First-principles data

rev-vdW-DF2 run on Hf₄ZrSe₈Te₂ (space group #156), pressure: 8 GPa finished: volume = 22.2 Å³/atom
DFT (r2SCAN) run on GaO (gallium oxide) (space group #44) finished: volume = 15.4 Å³/atom
vdW-DF3-opt1 run on rock-salt HgSe finished: volume = 23.3 Å³/atom; vs experiment: HgSe (F-43m): volume 28.07 Å³/atom (diffraction)
DFT-PBEsol run on EuCuSF (space group P4/nmm) finished: volume = 15.6 Å³/atom; vs experiment: volume 16.85 Å³/atom (diffraction)
EAM (force field) run on intermetallic TaMo₃ (space group #71) finished: volume = 16.1 Å³/atom
DFT (r2SCAN) run on Sr₃LaRuZnO₈ (space group #38), ε_biax = +0.8% in the (100) plane finished: volume = 14.0 Å³/atom
SCC-DFTB (tight binding) run on bcc Ag, uniaxial strain ε = +2.4% along [001] finished: volume = 19.2 Å³/atom; vs experiment: unstrained Ag (Fm-3m): volume 16.87 Å³/atom (diffraction)
DFT-PBEsol run on KAgCl3 (space group R-3c), -1.6% biaxial strain in the (0001) plane finished: volume = 24.5 Å³/atom
PET-OMat-S (machine-learned potential) run on AuSbSn (space group #166) finished: volume = 27.4 Å³/atom
EAM (force field) run on MoAu4 (space group C2/m), +1% biaxial strain in the (010) plane finished: volume = 17.2 Å³/atom
DFT (r2SCAN) run on intermetallic Zr₆RuGa₂ (space group #189) finished: volume = 20.3 Å³/atom
DFT (r2SCAN) run on U₃ReO₁₂ (uranium rhenium oxide) (space group #229), ε_biax = +2.25% in the (110) plane finished: volume = 17.3 Å³/atom
MACE-MPA-0 (machine-learned potential) run on CaHfN₂O₈ (space group #147) finished: volume = 11.3 Å³/atom
SevenNet-l3i5 (machine-learned potential) run on intermetallic Ru₅Pt₄ (space group #139), uniaxial strain ε = +2% along [110] finished: volume = 14.7 Å³/atom
r2SCAN+SOC run on intermetallic La₃PtPd₈ (space group #166) finished: volume = 19.2 Å³/atom
SevenNet-0 (machine-learned potential) run on Zr₃O (zirconium oxide) (space group #167), ε_biax = +3% in the (11-20) plane finished: volume = 18.8 Å³/atom; vs experiment: unstrained Zr3O (R-3c): volume 17.83 Å³/atom (diffraction)
r2SCAN+D3(BJ) run on C4H9NO4Se (space group Pc), at 3 GPa finished: volume = 8.5 Å³/atom
PET-OMat-S (machine-learned potential) run on Lu4PdPtAl2 (space group Pmm2) finished: volume = 22.0 Å³/atom
DFT-PBEsol run on Ti3Pd2PtIn3 (space group P-62m) finished: volume = 17.2 Å³/atom
DFT (r2SCAN) run on intermetallic Mg₅Lu (space group #123) finished: volume = 23.4 Å³/atom
DFT-PBEsol run on intermetallic Pd₄Ag₂MgZn (space group #123) finished: volume = 15.0 Å³/atom
HSE06+D3(BJ) run on C₂H₂N₆O₄ (space group #14) finished: volume = 11.3 Å³/atom; vs experiment: volume 11.47 Å³/atom (293 K, diffraction)
DFT-PBEsol run on In₅C₃N (space group #186) finished: volume = 16.5 Å³/atom
DFT (r2SCAN) run on LuTaO₄ (lutetium tantalum oxide) (space group #141) finished: volume = 14.2 Å³/atom; vs experiment: LuTaO4 (P2/c): volume 11.92 Å³/atom (diffraction)
PET-MAD-S 1.6 (machine-learned potential) run on intermetallic SrPdCu₄ (space group #187), ε_biax = +1.5% in the (0001) plane finished: volume = 16.5 Å³/atom
SevenNet-0 (machine-learned potential) run on La₂Nb₂SiO₉ (space group #12) finished: volume = 13.4 Å³/atom
r2SCAN+rVV10 run on Hf₄WSe₈Te₂ (space group #156) finished: volume = 25.3 Å³/atom
MACE-MPA-0 (machine-learned potential) run on Pb₂CdS₂Se (space group #44) finished: volume = 26.1 Å³/atom
HSE06+D3 run on CS₂ (space group #62) finished: volume = 29.8 Å³/atom
r2SCAN+rVV10 run on Zr3Ni4 (space group I4/mmm) finished: volume = 15.3 Å³/atom
MACE-MPA-0 (machine-learned potential) run on ScNi₃Si₂ (scandium nickel silicide) (space group #191) finished: volume = 13.2 Å³/atom
DFT (r2SCAN) run on intermetallic MnCo₂Pb (space group #225) finished: volume = 14.1 Å³/atom